Within DFT-LDA, InGaSb₂ [P3m1] ([112̄0]–[11̄00] shear strain: +1.5%) (remark: without LO-TO splitting) is found to have a highest optical phonon frequency at Γ of 215 1/cm.

Within EAM (force field), PdAu [R3̄m] ((0001)-plane biaxial strain: +2.4%) (remark: without LO-TO splitting) is found to have a highest optical phonon frequency at Γ of 172 1/cm.

Within DFT (PBE), B32 LiCd (remark: without LO-TO splitting) is found to have a highest optical phonon frequency at Γ of 335 1/cm.

fluorite-type nickel disilicide (+1.5% [001] uniaxial strain) was studied in r2SCAN meta-GGA (remark: without LO-TO splitting), where its highest optical phonon frequency at Γ equals 339 1/cm.

HfMoN₂ [P6̄m2] was studied in DFT (PBE) (remark: without LO-TO splitting), where its highest optical phonon frequency at Γ equals 515 1/cm.

3R-LaCuO₂ was studied in DFT (PBEsol) (remark: without LO-TO splitting), where its highest optical phonon frequency at Γ equals 648 1/cm. In experiments on LaCuO2 (R-3m), the highest zone-centre phonon is 652 cm⁻¹ (3-layer polytype, powder, Raman).

Within DFT (PBEsol), MnLi [Pm3̄m] (remark: not the ground state; without LO-TO splitting) is found to have a highest optical phonon frequency at Γ of 411 1/cm.

Within PBE+D3(BJ), SrHgPBr [Pmm2] (under uniaxial strain of +2% in the [010] direction, other dimensions fixed) (remark: without LO-TO splitting) is found to have a highest optical phonon frequency at Γ of 331 1/cm.

SnSi₂GeO₈ [C2] (+2.4% [010] uniaxial strain) was studied in DFT (PBEsol) (remark: without LO-TO splitting), where its highest optical phonon frequency at Γ equals 1071 1/cm.

Cu₂GaAlO₄ [P3̄m1] (+2.4% biaxial (0001) strain at constant perpendicular cell length) was studied in DFT (PBEsol) (remark: without LO-TO splitting), where its highest optical phonon frequency at Γ equals 744 1/cm.

zinc germanium dinitride [R3m] ([112̄0]–[11̄00] shear strain: +1.5%) was studied in SevenNet-l3i5 (machine-learned potential) (remark: without LO-TO splitting), where its highest optical phonon frequency at Γ equals 755 1/cm. When unstrained ZnGeN2 (Pna21) is measured, the highest zone-centre phonon is 785.9 cm⁻¹ (single crystal, polarized micro-Raman).

SnSi₇ [P4̄3m] was studied in MACE-MPA-0 (machine-learned potential) (remark: without LO-TO splitting), where its highest optical phonon frequency at Γ equals 418 1/cm.

A 2D sheet of AlBAs₂ was studied in DFT (PBEsol) (remark: without LO-TO splitting), where its highest optical phonon frequency at Γ equals 769 1/cm.

Within PET-OMAD-S (machine-learned potential), Zr₂Ti₃N₅ [C2/m] (remark: without LO-TO splitting) is found to have a highest optical phonon frequency at Γ of 613 1/cm.

Within PET-OMat-S (machine-learned potential), Ta₂WCN₂ [Pm] (remark: without LO-TO splitting) is found to have a highest optical phonon frequency at Γ of 724 1/cm.

Within r2SCAN meta-GGA, ThCr2Si2-type YIr₂Si₂ (at 6 GPa) (remark: without LO-TO splitting) is found to have a highest optical phonon frequency at Γ of 518 1/cm.

rhombohedral Al4C3 [R-3m] was studied in DFT (PBE) (remark: without LO-TO splitting), where its highest optical phonon frequency at Γ equals 845 1/cm. As measured, it has a highest zone-centre phonon of 864.4 cm⁻¹ (powder, Raman).

NaCdSb [Pnma] (+1.6% biaxial strain in the (001) plane, other dimensions held) was studied in DFT (PBEsol) (remark: without LO-TO splitting), where its highest optical phonon frequency at Γ equals 148 1/cm.

thallium calcium chloride [Pm3̄m] (fixed CsCaCl₃ cell) was studied in DFT (PBE) (remark: without LO-TO splitting), where its highest optical phonon frequency at Γ equals 237 1/cm.

Within CHGNet 0.3.0 (machine-learned potential), a sheet of TaTe2 (+4.5% biaxial strain in its plane) (remark: without LO-TO splitting) is found to have a highest optical phonon frequency at Γ of 182 1/cm.

Ce₂Ru₃Pt₃B₄ [P6/mmm] was studied in PET-OMat-S (machine-learned potential) (remark: without LO-TO splitting), where its highest optical phonon frequency at Γ equals 658 1/cm.

zinc(II) oxide [P4₂/mnm] (+1% [001] uniaxial strain) was studied in DFT (PBE) (remark: without LO-TO splitting), where its highest optical phonon frequency at Γ equals 546 1/cm. As measured, ZnO (P63mc) has a highest zone-centre phonon of 552 cm⁻¹ (the silent B1 mode, at 10 K, by inelastic neutron scattering, on a single crystal).

AlMoN2 [P-3m1] (on the lattice of CrMoN2) was studied in revPBE (remark: without LO-TO splitting), where its highest optical phonon frequency at Γ equals 710 1/cm.

tantalum monophosphide [P6̄m2] (fixed MoP cell) was studied in DFT (PBE) (remark: without LO-TO splitting), where its highest optical phonon frequency at Γ equals 411 1/cm. Measurements on unstrained TaP (I41md) find a highest zone-centre phonon of 411 cm⁻¹ (single crystal, Raman at room temperature).

anti-rutile dititanium nitride (-1.5% [100] uniaxial strain) was studied in DFT (PBE) (remark: without LO-TO splitting), where its highest optical phonon frequency at Γ equals 630 1/cm.

BaMg₂Al₂ [Cm] was studied in PET-OMat-S (machine-learned potential) (remark: without LO-TO splitting), where its highest optical phonon frequency at Γ equals 320 1/cm.

Within DFT (PBE), L10 NiZn [P4/mmm] ((001)-plane biaxial strain: -1.6%) (remark: without LO-TO splitting) is found to have a highest optical phonon frequency at Γ of 252 1/cm.

tetragonal barium titanium oxide (at 8 GPa) was studied in DFT (PBEsol) (remark: without LO-TO splitting), where its highest optical phonon frequency at Γ equals 503 1/cm. When BaTiO3 (tetragonal perovskite, P4mm) at ambient pressure is measured, the highest zone-centre phonon is 520 cm⁻¹ (powder, 300 K, Raman spectroscopy).

ZrMoN₂ [P3̄m1] was studied in SevenNet-l3i5 (machine-learned potential) (remark: without LO-TO splitting), where its highest optical phonon frequency at Γ equals 408 1/cm.

In2GaPAs2 [P3m1] was studied in DFT (PBEsol) (remark: without LO-TO splitting), where its highest optical phonon frequency at Γ equals 315 1/cm.

Within MACE-MPA-0 (machine-learned potential), CuScSi2O6 [C2/c] (remark: without LO-TO splitting) is found to have a highest optical phonon frequency at Γ of 1051 1/cm.

Cs2CaH2Cl2 [P4/mmm] was studied in PBE+D3(BJ) (remark: without LO-TO splitting), where its highest optical phonon frequency at Γ equals 829 1/cm.